Q: What does DFT-LDA give for BiTe (P6$_3$/mmc, no. 194)?
A: The near-Fermi-level density of states (DOS, window half-width ≈ 0.2 eV) is 0.820 states/eV per atom and the mean carrier speed at the Fermi energy is 4.712 10⁵ m/s.

Task: estimate the DFT (PBE) result for CoPtNi$_2$ (C2/m, no. 12).
Answer: mean distance between the platinum site and the 12 closest atoms 2.604 angstrom

Task: estimate the r2SCAN meta-GGA result for α-Ga$_2$O$_3$ (R-3c, no. 167).
Answer: elastic constant C$_{33}$ 376.8 GPa and elastic constant C$_{44}$ 87.58 GPa

Q: What does DFT (PBE) give for WMoGe$_2$Si$_2$ (P4mm, no. 99) ([110] axis strained uniaxially by -0.5%)?
A: The V/N is 14.5 Å³/atom.

Q: What does TPSS give for Al$_5$PAs$_4$ (Cm, no. 8)?
A: The theoretical bandgap is 1.52 eV.

Task: estimate the PBE+U result for Ca$_3$NiTaO$_7$ (I4mm, no. 107).
Answer: unit-cell edge length a 3.905 angstrom and unit-cell parameter c 20.14 angstrom

Q: What does PBE+D3(BJ) give for VAsO$_5$ (P-1, no. 2) ((001)-plane biaxial strain: +3%)?
A: The V/N is 15.9 Å³/atom.
As measured, unstrained VAsO5 (P21/c) has a volume of 11.92 Å³/atom (298 K, diffraction).

Q: What does PBEsol+D3(BJ) give for AlB3N4 (Imm2) (at 1.5 GPa)?
A: The electron band mass is 0.54 m₀.

Task: estimate the DFT-LDA result for BP (P6$_3$/mmc, no. 194).
Answer: V/N 15.6 Å³/atom
In the lab, BP (F-43m) shows a volume of 11.68 Å³/atom (diffraction).

Q: What does MACE-MPA-0 (machine-learned potential) give for Mo$_2$Ti$_3$N$_5$ (I4/mmm, no. 139) (remark: without LO-TO splitting)?
A: The top zone-centre optical mode is 503 cm-1.

Task: estimate the DFT (PBE) result for SrTiO3 (P4mm).
Answer: ΔE$_f$ -3.16 eV atom⁻¹
In experiments on SrTiO3 (Pm-3m), the formation enthalpy is -398.9 kcal/mol, or -3.46 eV/atom.

Q: What does DFT (PBE) give for Eu$_2$ZnSe$_3$ (I4/mmm, no. 139)?
A: The max. atomic spin moment m$_s$ is 6.488 Bohr magnetons.

Task: estimate the HSE06@PBE result for CsKAgBiBr6 (F-43m) (+2.25% biaxial strain in the (110) plane, other dimensions held).
Answer: theoretical bandgap 2.09 eV

Q: What does rev-vdW-DF2 give for CrGaS2I2 (Pmm2)?
A: The V/N is 26.2 Å³/atom.

Q: What does DFT (PBE) give for Hf$_2$ZrCrN$_4$ (Pmm2, no. 25)?
A: The near-Fermi-level density of states (DOS, window half-width ≈ 0.2 eV) is 0.403 states/eV per atom, the spin polarization ratio near the Fermi energy is 11.99 % and the max. atomic spin moment m$_s$ is 2.566 Bohr magnetons.

Q: What does rigid-ion Morse (force field) give for Ba$_2$ZrTiO$_6$ (Fm-3m, no. 225) (biaxially strained by +2% in the (001) plane, cell otherwise fixed)?
A: The lowest optical-branch frequency at the BZ center (negative for an imaginary mode) is 112.6 cm-1.

Task: estimate the GW (G0W0 from PBE) result for rock-salt AgCl (Fm-3m) (-1% biaxial strain in the (111) plane).
Answer: theoretical bandgap 2.38 eV
Experiment gives unstrained AgCl (Fm-3m) a band gap of 3.25 eV (0 K, indirect).

Task: estimate the PW91 result for ScAlN$_2$ (R3m, no. 160) ((10-10)-plane biaxial strain: +1.5%) (remark: doubtful).
Answer: direction-averaged hole mass m$_h$ (harmonic mean) 2.180 m₀

Q: What does r2SCAN meta-GGA give for Sr$_2$SnTiO$_6$ (Pmm2, no. 25)?
A: The ΔE$_f$ is -2.95 eV atom⁻¹.

Task: estimate the r2SCAN+rVV10 result for AlIn3O6 (R3) (+1.6% biaxial strain in the (0001) plane).
Answer: theoretical direct band gap 2.116 eV

Task: estimate the DFT (PBE) result for LiMnPO$_4$ (Pnma, no. 62) ((001)-plane biaxial strain: +1.2%) (remark: doubtful).
Answer: electron band mass 2.69 m₀

Task: estimate the SevenNet-l3i5 (machine-learned potential) result for Na$_2$OsO$_4$ (P-62m, no. 189).
Answer: ΔE$_f$ -1.35 eV atom⁻¹

Q: What does DFT-LDA give for a free-standing 2D crystal of SnO (biaxial strain ε$_∥$ = -0.5%)?
A: The CBM depth below vacuum is 3.28 eV.

Q: What does r2SCAN meta-GGA give for Cu$_8$SbAs$_3$ (Amm2, no. 38) ((010)-plane biaxial strain: -1%)?
A: The near-Fermi-level density of states (DOS, window half-width ≈ 0.4 eV) is 0.298 states/eV per atom, the strain energy is 1.868 meV/atom and the ⟨σ$_∥$⟩ (tension positive) is -2.019 GPa.

Q: What does DFT (PBE) give for TiTaSiGe (Pmmm, no. 47) ([100] axis strained uniaxially by -2%)?
A: The V/N is 15.9 Å³/atom.

Task: estimate the DFT (PBE) result for alpha-KHF$_2$ ([100] axis strained uniaxially by -0.75%).
Answer: lowest optical-branch frequency at the BZ center (negative for an imaginary mode) 101.6 cm-1, average electronic part of the relative permittivity 1.876 and n$_{avg}$ (long-wavelength limit, mean over directions) 1.370
Experimentally, unstrained KHF2 (I4/mcm) has a refractive index of 1.342 (single crystal, at 589 nm, along c).

Q: What does PET-MAD-S 1.6+D3(BJ) (machine-learned potential) give for B1 CsI ((111)-plane biaxial strain: +3%)?
A: The V/N is 57.7 Å³/atom.
In the lab, unstrained CsI (Pm-3m) shows a volume of 47.62 Å³/atom (diffraction).

Task: estimate the GLLB-SC result for PbSiCSe (R3m, no. 160) (2 GPa).
Answer: electron band mass 0.37 m₀

Task: estimate the DFT (PBE) result for Ni2Ge (P63/mmc).
Answer: unit-cell edge length a 4.030 angstrom, unit-cell parameter c 5.099 angstrom, calculated density 8.799 g/cc and mean NN distance 2.401 angstrom
In the lab, Ni2Ge (P63/mmc) shows a = 3.95, c = 5.04 Å (NiAs type, composition may deviate from nominal).

Q: What does r2SCAN meta-GGA give for IrCo$_3$GeSi$_3$ (Pm, no. 6)?
A: The near-Fermi-level density of states (DOS, window half-width ≈ 0.2 eV) is 0.298 states/eV per atom, the spin polarization ratio near the Fermi energy is -19.52 % and the max. atomic spin moment m$_s$ is 0.648 Bohr magnetons.

Q: What does SevenNet-l3i5 (machine-learned potential) give for Ta$_4$GeAlC$_2$ (P-6m2, no. 187)?
A: The G$_{VRH}$ is 74.46 GPa, the E$_{VRH}$ is 196.2 GPa, the elastic constant C$_{11}$ is 265.3 GPa, the elastic constant C$_{12}$ is 123.6 GPa, the elastic constant C$_{13}$ is 140.1 GPa and the elastic constant C$_{33}$ is 274.0 GPa.

Task: estimate the MACE-MPA-0 (machine-learned potential) result for Ti$_2$MoRu (P4/mmm, no. 123).
Answer: V/N 15.2 Å³/atom